DFT results

Cd4N2BrI (space group R-3m, #166) | DFT-r2SCAN | density: 7.216 g/cm^3 | average distance from each atom to its closest neighbor: 2.569 Å | a: 3.682 Å | lattice constant c: 40.26 Å | average Cd-site bond length (3 nearest neighbors): 2.392 Å
KNa2As (space group Immm, #71) | DFT-HSE06 | theoretical band gap: 1.25 eV
RhIn (space group R-3m, #166) | DFT-PBEsol | average volume per atom: 16.2 Å3/atom; vs experiment: RhIn (Pm-3m): volume = 16.32 Å³/atom (diffraction)
Cu4Mg2SiGeS8 (space group Pm, #6) | DFT-HSE06 | average volume per atom: 19.3 Å3/atom
ordered Rb2S0.5Te0.5 (space group R-3m, #166) | DFT-PBEsol | electron band mass: 0.31 m₀
NaCl-type GaTe, uniaxial [111] strain of -3%, laterally clamped | DFT-HSE06 (remark: without LO-TO splitting) | maximum zone-center phonon frequency (no LO-TO splitting): 93 cm^-1; vs experiment: unstrained GaTe (C2/m): highest zone-centre phonon = 284 cm⁻¹ (Raman scattering)
In4AlAs3Sb2 (space group R3m, #160), (0001) biaxial strain, ε = -0.75% | DFT-r2SCAN (remark: without LO-TO splitting) | maximum zone-center phonon frequency (no LO-TO splitting): 319 cm^-1
Cu2TeI2Br4 (space group P-1, #2) | r²SCAN+D3(BJ) (remark: doubtful) | hole effective mass (harmonic mean over directions): 1.136 m₀